Compound; Space group; Case; observed; Functional; Result
GaAlBAs2P; P1; P1-ordered, unlike-pair fraction 56%; -; HSE06 hybrid DFT; "density 4.271 g/cm³; mean distance to the nearest neighbour 2.242 Å; lattice constant a 7.399 Å; lattice constant b 7.415 Å; lattice constant c 8.585 Å"
AgSnAs; R-3m; -; -; r²SCAN+rVV10; "density 7.266 g/cm³; mean distance to the nearest neighbour 2.784 Å; lattice constant a 4.184 Å; lattice constant c 27.27 Å; mean distance from the Ag site to its 7 nearest neighbours 2.787 Å"
MnPdNi5; Imm2; -; -; DFT (PBEsol); "density 9.459 g/cm³; mean distance to the nearest neighbour 2.451 Å; lattice constant a 2.584 Å; lattice constant b 3.443 Å; lattice constant c 17.95 Å; mean distance from the Mn site to its 12 nearest neighbours 2.578 Å"
NiVO4; P2/c; -; -; r2SCAN meta-GGA; "density 5.193 g/cm³; mean distance to the nearest neighbour 1.826 Å; lattice constant a 4.312 Å; lattice constant b 5.377 Å; lattice constant c 4.789 Å; β of the conventional cell 90.80 °"
NiTeBr; C2/m; -; -; r²SCAN+D3(BJ); "density 6.509 g/cm³; mean distance to the nearest neighbour 2.531 Å; lattice constant a 12.94 Å; lattice constant b 3.596 Å; lattice constant c 6.559 Å; β of the conventional cell 117.2 °"
InBiSe2; Pm; -; -; r2SCAN meta-GGA; "density 7.140 g/cm³; mean distance to the nearest neighbour 2.854 Å"
platinum difluoride; Pa-3; -; -; r2SCAN meta-GGA; "density 9.888 g/cm³; mean distance to the nearest neighbour 2.201 Å; lattice constant a 5.390 Å; mean distance from the Pt site to its 6 nearest neighbours 2.201 Å"
Hf3TiS5Se3; P3m1; -; -; r²SCAN+D3(BJ); "density 6.032 g/cm³; mean distance to the nearest neighbour 2.549 Å; lattice constant a 3.619 Å; lattice constant c 23.81 Å; mean distance from the Ti site to its 6 nearest neighbours 2.565 Å"
Tl2SnCl6; Fm-3m; -0.75% biaxial strain in the (001) plane; -; DFT (PBEsol); "density 5.157 g/cm³; mean distance to the nearest neighbour 2.666 Å; shortest distance from Cl to its first shell of neighbours 2.436 Å; longest distance from Cl to its first shell of neighbours 2.444 Å; strain normal to the (001) plane 0.782 %"
LiNbO3-type ZnPbO3; -; -; a = 5.416, c = 14.332 Å (powder, synchrotron X-ray diffraction); DFT (PBEsol); "density 8.719 g/cm³; mean distance to the nearest neighbour 2.047 Å; lattice constant a 5.433 Å; lattice constant c 14.33 Å; mean distance from the Pb site to its 6 nearest neighbours 2.198 Å"
PbZn2SnS4; Pmmm; -; -; r2SCAN meta-GGA; "density 5.776 g/cm³; mean distance to the nearest neighbour 2.736 Å; lattice constant a 3.895 Å; lattice constant b 5.505 Å; lattice constant c 7.842 Å; mean distance from the Zn site to its 6 nearest neighbours 2.760 Å"
Cd3Be2STe4; Cm; -; -; HSE06 hybrid DFT; "density 5.418 g/cm³; mean distance to the nearest neighbour 2.477 Å; lattice constant a 14.08 Å; lattice constant b 4.236 Å; lattice constant c 10.47 Å; β of the conventional cell 118.2 °"
Fe5Al2C3; R-3m; -; -; r2SCAN meta-GGA; "density 6.029 g/cm³; mean distance to the nearest neighbour 2.055 Å; lattice constant a 2.836 Å; lattice constant c 43.80 Å; mean distance from the Fe site to its first shell of neighbours 1.953 Å"
Zr2InN; R3m; -; Zr2InN (hexagonal, P63/mmc): density 7.53 g/cm³ (X-ray density); r2SCAN meta-GGA; "density 7.382 g/cm³; mean distance to the nearest neighbour 2.484 Å; lattice constant a 3.285 Å; lattice constant c 22.47 Å; mean distance from the Zr site to its 3 nearest neighbours 2.275 Å"
Zn2Al3; P-3m1; -; -; r2SCAN meta-GGA; "density 4.074 g/cm³; mean distance to the nearest neighbour 2.578 Å; lattice constant a 4.158 Å; lattice constant c 5.761 Å; mean distance from the Zn site to its 8 nearest neighbours 2.675 Å"
tantalum digermanide; P4/nmm; -; TaGe2 (CrSi2 type, P6222): density 11.392 g/cm³ (X-ray density); r2SCAN meta-GGA; "density 10.69 g/cm³; mean distance to the nearest neighbour 2.664 Å; lattice constant a 3.546 Å; lattice constant c 8.063 Å; shortest distance from Ta to another atom 2.728 Å"
CoAg2CuIn2; P3m1; -; -; r2SCAN meta-GGA; "density 9.317 g/cm³; mean distance to the nearest neighbour 2.752 Å; lattice constant a 4.558 Å; lattice constant c 5.625 Å; mean distance from the Co site to its 14 nearest neighbours 2.975 Å"
CaCuAuSn2; Cm; -; -; r2SCAN meta-GGA; "density 7.807 g/cm³; mean distance to the nearest neighbour 2.747 Å"
Cd6STe5; C2/m; -; -; DFT (PBEsol); "density 7.280 g/cm³; mean distance to the nearest neighbour 2.875 Å; lattice constant a 21.69 Å; lattice constant b 4.124 Å; lattice constant c 7.258 Å; β of the conventional cell 109.1 °"
Li3PO4; I-42m; -; Li3PO4 (lithiophosphate): density 2.46 g/cm³; r2SCAN meta-GGA; "density 2.533 g/cm³; mean distance to the nearest neighbour 1.697 Å; lattice constant a 4.314 Å; lattice constant c 8.158 Å; mean distance from the Li site to its 4 nearest neighbours 1.951 Å"
CoAgCu2Al6; P3m1; -; -; r2SCAN meta-GGA; "density 5.090 g/cm³; mean distance to the nearest neighbour 2.459 Å; lattice constant a 4.137 Å; lattice constant c 10.03 Å; mean distance from the Co site to its 11 nearest neighbours 2.590 Å"
CsLiHgF6; P-31c; -; -; r2SCAN meta-GGA; "density 4.510 g/cm³; mean distance to the nearest neighbour 2.128 Å; lattice constant a 5.422 Å; lattice constant c 13.14 Å"
Rb3CrS4; I-43m; -; -; DFT (PBEsol); "density 3.028 g/cm³; mean distance to the nearest neighbour 2.524 Å; lattice constant a 7.824 Å; mean distance from the S site to its first shell of neighbours 2.120 Å"
CsNaGeF6; P312; -; -; DFT (PBEsol); "density 3.351 g/cm³; mean distance to the nearest neighbour 2.003 Å; lattice constant a 5.670 Å; lattice constant c 6.097 Å; mean distance from the Na site to its 6 nearest neighbours 2.314 Å"